formula & space group & system & functional & computed lowest direct bandgap [eV] & measured \\
\hline
BaCu2S2 & I4/mmm & -3% biaxial strain in the (001) plane & PBE+D4 & 0.200 & unstrained BaCu2S2 (α, Pnma): band gap = 2.3 eV \\
periclase (MgO) & - & - & revPBE+D3(BJ) & 4.773 & band gap = 7.8 eV \\